First-principles data

* delafossite CuInO2 in R-3m: WC volume per atom 13.7 Å³/atom [experimental value: volume 13.60 Å³/atom (diffraction)]